Calculated properties

[r2SCAN meta-GGA] Co2FeAl (#225): formation energy per atom = -0.39 eV/atom; vs observed: Co2FeAl (alloy, Pm-3m): formation enthalpy -90 kJ/mol (298 K, high-temperature direct synthesis calorimetry)
[r2SCAN meta-GGA] LuAl3O6 (#61): formation energy per atom = -3.40 eV/atom
[r2SCAN+rVV10] Y2Cu3As4 (#139): formation energy per atom = -0.84 eV/atom
[r2SCAN meta-GGA] BaY2MnHPO2F2 (#160): formation energy per atom = -2.79 eV/atom
[r2SCAN+rVV10] LaSbS4 (#2), non-spin-polarized: formation energy per atom = -1.11 eV/atom
[r2SCAN+U] Sr2Cu(PO4)2 (#12): formation energy per atom = -2.78 eV/atom
[r2SCAN+rVV10] NbSbSe4 (#91): formation energy per atom = -0.59 eV/atom
[r2SCAN meta-GGA] KNa2VO4 (I-42m): formation energy per atom = -2.36 eV/atom
[r2SCAN+rVV10] Sc2CHF (#164): formation energy per atom = -1.75 eV/atom
[r2SCAN+U+rVV10] MnFe2O4 (P3m1): formation energy per atom = -1.72 eV/atom; vs observed: MnFe2O4 (Fd-3m): formation enthalpy -1230 kJ/mol (298 K, thermochemical tables)
[r2SCAN meta-GGA] Zr2Fe5SnB2 (#127): formation energy per atom = -0.22 eV/atom
[r2SCAN+rVV10] Al2BiSb (R-3m): formation energy per atom = -0.01 eV/atom
[r2SCAN+rVV10] ScAs3S6 (#11): formation energy per atom = -0.57 eV/atom
[r2SCAN meta-GGA] CuAlSn2 (Cmce): formation energy per atom = -0.02 eV/atom
[r2SCAN+rVV10] BeSi2O5 (#2): formation energy per atom = -3.01 eV/atom
[r2SCAN+rVV10] LaSc2NbS6 (Cmcm), no spin: formation energy per atom = -2.03 eV/atom
[r2SCAN+rVV10] Ta3SiBi2 (#1), non-spin-polarized: formation energy per atom = -0.22 eV/atom
[r2SCAN meta-GGA] CaSb (#189), non-spin-polarized: formation energy per atom = -1.10 eV/atom
[r2SCAN meta-GGA] Mo3MnC (#129): formation energy per atom = 0.04 eV/atom
[r2SCAN meta-GGA] MgCr3Se4 (Pm-3m): formation energy per atom = -0.88 eV/atom
[r2SCAN+U] Mn2WF7 (C2): formation energy per atom = -2.74 eV/atom
[r2SCAN meta-GGA] Hf2GeO6 (#14): formation energy per atom = -3.13 eV/atom
[r2SCAN+rVV10] Sc2SbTe3 (P3m1): formation energy per atom = -1.07 eV/atom
[r2SCAN+U] SrCo2GeO6 (#107): formation energy per atom = -1.73 eV/atom
[r2SCAN meta-GGA] Nb3O5 (#2), non-spin-polarized: formation energy per atom = -2.65 eV/atom
[r2SCAN+rVV10] NbRuS4 (#2): formation energy per atom = -0.91 eV/atom
[r2SCAN meta-GGA] Mn3Ni2Be20Al5 (#36): formation energy per atom = -0.25 eV/atom
[r2SCAN+U] CuMgFeO3 (#14): formation energy per atom = -1.85 eV/atom
[r2SCAN+rVV10] MgNi4S5 (#38): formation energy per atom = -0.67 eV/atom
[r2SCAN meta-GGA] Co2Al2Si3 (#12): formation energy per atom = -0.33 eV/atom
[r2SCAN meta-GGA] BaNi2Pd3 (#191): formation energy per atom = -0.20 eV/atom
[r2SCAN meta-GGA] La2Co4Al (#187): formation energy per atom = -0.03 eV/atom